Simulation summary

| crystal | space group | system | theory | result | observed |
|---|---|---|---|---|---|
| mercury selenide | P-3m1, no. 164 | - | r2SCAN+D4 | mass per unit volume 8.23 g/cm3; energy relative to competing phases 115 meV per atom; D(EF) 0.03 per eV per atom | HgSe (tiemannite, F-43m): density = 8.24 g/cm³ (calculated from X-ray cell) |
| CrVO4-type aluminum phosphate | - | - | r2SCAN meta-GGA | mass per unit volume 3.49 g/cm3; energy relative to competing phases 55 meV per atom; cohesive energy Ec 5.86 eV/atom | AlPO4 (phase not stated): density = 2.57 g/cm³ (single crystal) |
| copper tungsten sulfide (Cu2WS7) | Cm, no. 8 | (001) face | r2SCAN+D4 | specific surface energy 0.10 J/m² | - |
| thallium barium fluoride (TlBaF5) | Pmn2_1, no. 31 | - | G₀W₀@r2SCAN, before the exciton | calculated QP gap Eg (G₀W₀, no e–h interaction) 5.51 eV | - |
| titanium chromium germanide (TiCrGe) | P-62m, no. 189 | - | r2SCAN meta-GGA | G 87 GPa; Young's modulus E 211 GPa | - |
| CsCl-type InNi | - | - | r2SCAN meta-GGA | formation energy per atom -0.12 eV/atom | InNi (P6/mmm): formation enthalpy = -47.35 kJ/mol (298.15 K, experimental value quoted from Schmid) |
| SrNb2O6 | P4/mmm | - | r2SCAN meta-GGA | formation energy per atom -3.09 eV/atom | - |
| bismuth molybdenum sulfide (BiMoS3) | Pma2, no. 28 | - | r2SCAN+rVV10 | formation energy per atom -0.67 eV/atom | - |